Calculated properties

Task: estimate the OFR2 result for manganese platinum selenide (MnPt3Se8) (C2/m).
Answer: DOS within ~0.4 eV of EF 0.265 states/eV per atom, spin polarisation in the vicinity of the Fermi level 12.01 % and largest on-site spin moment 3.258 μ_B

Q: What does DFT (PBEsol) give for W2Rh2CoAl5 intermetallic (P-1) (P-1-ordered)?
A: The DOS within ~0.4 eV of EF is 0.441 states/eV per atom and the energy relative to the C2/m ordering is -1.207 meV per atom.

Q: What does r2SCAN meta-GGA give for neptunium disilicide (NpSi2) (C2/c) (remark: doubtful: the cell isn't fully relaxed)?
A: The DOS within ~0.4 eV of EF is 0.694 states/eV per atom and the largest on-site spin moment is 3.731 μ_B.

Task: estimate the r²SCAN-L result for tantalum cobalt iridium germanide (Ta2CoIrGe2) (Pmc21) (remark: doubtful: the average over energy may be far from the value at the Fermi level itself, and can even change the other way).
Answer: DOS within ~0.4 eV of EF 0.432 states/eV per atom

Task: estimate the DFT (PBEsol) result for HfTiTl4Al6 intermetallic (Pmm2).
Answer: DOS within ~0.4 eV of EF 0.503 states/eV per atom and energy relative to the I-42m ordering -1.112 meV per atom

Q: What does AM05 give for CoPt3 (C2/m) (spins 90° spiral)?
A: The DOS within ~0.4 eV of EF is 1.531 states/eV per atom, the largest on-site spin moment is 1.731 μ_B and the ΔE with respect to the parallel-spin start is 226.8 meV per Co atom.
Measurements on CoPt3 (Pm-3m) find an ordered moment of 1.64 μB (for Co, polarized neutron diffraction).

Task: estimate the DFT (PBEsol) result for Ca4Au4AsPBi2 (P3m1) (in the unit cell of Sr4Au4AsPBi2).
Answer: DOS within ~0.4 eV of EF 0.332 states/eV per atom

Q: What does LAK give for hafnium silicide (Hf5Si3) (P63/mcm)?
A: The DOS within ~0.4 eV of EF is 0.466 states/eV per atom.

Q: What does DFT (PBEsol) give for Ti3NbZn8 intermetallic (P3m1)?
A: The DOS within ~0.4 eV of EF is 0.794 states/eV per atom, the spin polarisation in the vicinity of the Fermi level is -11.39 % and the largest on-site spin moment is 0.887 μ_B.

Q: What does GAM give for niobium titanium carbide (Nb4TiC3) (P63/mmc) (pressure: 16 GPa)?
A: The DOS within ~0.4 eV of EF is 0.657 states/eV per atom.

Task: estimate the DFT-LDA result for Lu2Ru2O7 (Fd-3m).
Answer: DOS within ~0.4 eV of EF 0.749 states/eV per atom, spin polarisation in the vicinity of the Fermi level -10.87 % and largest on-site spin moment 0.359 μ_B

Q: What does MN15-L give for SrCr4Se8 (R-3m) (no spin)?
A: The DOS within ~0.4 eV of EF is 1.352 states/eV per atom.